First-principles data

We ran DFT-PBE on VMnAs2Br2 (Pm) (remark: doubtful) and found that its DOS near E_F (about ±0.2 eV) is 0.368 states/eV per atom and its spin polarization near the Fermi level is 21.30 %. When orthorhombic perovskite MnLaO3 (biaxial ε_∥ = -0.8%, (001) plane) is calculated with DFT-PBEsol, the volume is 12 A^3/atom. Measurements on unstrained MnLaO3 (Pnma) find a volume of 12.24 Å³/atom (298 K, diffraction). We ran DFT (LDA) on SnNiCoSi (P4mm) (biaxial ε_∥ = -1.5%, (001) plane) (remark: doubtful) and found that its DOS near E_F (about ±0.2 eV) is 0.523 states/eV per atom. We ran DFT (LDA) on Ga7N4As3 (R3m) and found that its heat of formation is -0.3 eV atom⁻¹. When CoRuTaTi (P4mm) is calculated with DFT-PBE, the volume is 15 A^3/atom. When Mn2CaP2 (P-3m1) (ferromagnetic (11-20) planes stacked antiferromagnetically) is calculated with DFT-r2SCAN, the net spin moment is 0.0 Bohr magnetons per atom. We ran PBE+D3(BJ)+U on wurtzite-derived ZnSiN2 (biaxial ε_∥ = -0.5%, (001) plane) and found that its volume is 10 A^3/atom. When NbTi4N5 (C2/m) is calculated with DFT (LDA) (remark: doubtful: it includes the strain energy of another functional's geometry), the heat of formation is -2.0 eV atom⁻¹. When Ni4Fe3Mn (I4/mmm) (ε_[001] = +0.5%, uniaxial) is calculated with DFT-PBE, the volume is 11 A^3/atom. When SnPbSbCl (R3m) (biaxial ε_∥ = -1%, (0001) plane) is calculated with DFT-r2SCAN (remark: doubtful: the gap is so narrow that the bands may be crossed or inverted), the computed direct gap E_g,dir is 0.390 eV. We ran PET-MAD-S 1.6 (machine-learned potential) on InGaN2 (R-3m) and found that its elastic stiffness c44 is 104.1 GPa, its Poisson's ratio (Hill) is 0.309, its longitudinal sound velocity v_l (polycrystalline) is 6.475 km s⁻¹, its shear sound speed (polycrystalline) is 3.402 km s⁻¹ and its Debye characteristic temperature from elastic data is 509.6 K. When a 2D sheet of PtTe2 (biaxially strained in plane by +2%) is calculated with PET-OMAD-S (machine-learned potential) (remark: without LO-TO splitting), the maximum zone-center phonon frequency (no LO-TO splitting) is 180 cm⁻¹. We ran DFT-PBE on zinc-blende CdS (F-43m) (remark: without LO-TO splitting) and found that its maximum zone-center phonon frequency (no LO-TO splitting) is 216 cm⁻¹. As measured, CdS (F-43m) has a highest zone-centre phonon of 246 cm⁻¹ (film, 4.1 nm, 100 K, in situ resonant Raman). We ran DFT-PBEsol on Ni2Ge (Pnma) (biaxial ε_∥ = -0.75%, (001) plane) and found that its DOS near E_F (about ±0.4 eV) is 0.492 states/eV per atom, its elastic strain energy is 1.230 meV per atom and its average in-plane stress (σ_xx + σ_yy)/2 (tensile > 0) is -2.062 GPa. We ran HSEsol on ScPbPBr2 (P-6m2) and found that its computed direct gap E_g,dir is 1.658 eV. When cubic AlLaO3 (ε_[111] = -0.8%, uniaxial) is calculated with GW (G₀W₀@PBE), the computed band gap E_g is 4.7 eV. Experimentally, unstrained AlLaO3 (perovskite) has a band gap of 5.6 eV (d-state bandgap).